First-principles data

* Li-Au-Sn compound Li2AuSn (space group No. 216): GGA-PBEsol volume per atom 16.8 Å³ per atom; vs lab value: volume = 16.68 Å³/atom (diffraction)
* Pb2NbSnO6 (lead niobium tin oxide) (space group No. 123), pressurized to 12 GPa: rev-vdW-DF2 total DOS at the Fermi energy 0.625 states/eV per atom